DFT results

Compound; Space group; Case; Functional; Remark; Result; lab value
Ga2NiCo; P4/mmm; -; SevenNet-0 (machine-learned potential); without LO-TO splitting; highest Γ-point phonon frequency 251 cm⁻¹; -
Sc2S2Te; Immm; (100) in-plane biaxial strain of +4.5%, no out-of-plane cell relaxation; PET-OMAD-S (machine-learned potential); -; "strain energy 34.98 meV/atom; average of the two in-plane principal stresses (tension taken as positive) 4.607 GPa"; -
ZrV2C2; R-3m; on the lattice of TaV2C2; HSE; -; calculated E_gap 0.00 eV; -
Tl2YLaTe3S; Pm; -; HSE; -; calculated direct band gap 1.849 eV; -
L21 AlFe2Nb; -; ε_biax = -2% in the (110) plane; HSE; -; mean atomic volume 12.1 A^3/atom; -
ordered Mg0.2Hg0.8Se0.8Te0.2; I-4m2; -; LDA; -; mean atomic volume 28.8 A^3/atom; -
Cu2GeSTe2; Imm2; +1.5% uniaxial strain along [001]; r²SCAN; -; mean atomic volume 23.9 A^3/atom; -
ordered BeTe0.25S0.75; Pm; -; MACE-MPA-0+D3(BJ) (machine-learned potential); -; bulk modulus K 33 GPa; -
gudmundite (FeSbS); -; -; GGA-PBEsol; without LO-TO splitting; highest Γ-point phonon frequency 430 cm⁻¹; -
Be2Cd2SeTe3; Fmm2; -; HSE; -; calculated direct band gap 2.210 eV; -
Y3As2Bi; P-3m1; (0001) in-plane biaxial strain of +1.6%, no out-of-plane cell relaxation; GGA-PBEsol; -; min. optical phonon freq. at Γ (imag. as negative) 80.35 cm⁻¹; -
PtCaGe; Imm2; at 4.5 GPa; r²SCAN+SOC; -; mean atomic volume 18.9 A^3/atom; PtCaGe (Pnma) at ambient pressure: volume 19.59 Å³/atom (diffraction)
Y2LaO4I; P4/mmm; -; mBEEF; -; mean atomic volume 19.4 A^3/atom; -
Li2NaN9; C2/m; -; GGA-PBEsol; -; "ρ_calc 1.901 g cm⁻³; mean nearest-neighbor separation 1.456 Å; unit-cell edge length a 5.790 Å; b 10.23 Å; cell parameter along the c axis 5.025 Å; interaxial angle β in the conventional cell 107.0 °"; -
WLuN3; P21/m; -; r²SCAN; -; static relative permittivity 19.7; -
Zn5Cd2S5Te2; R3m; -; GGA-PBEsol; without LO-TO splitting; highest Γ-point phonon frequency 328 cm⁻¹; -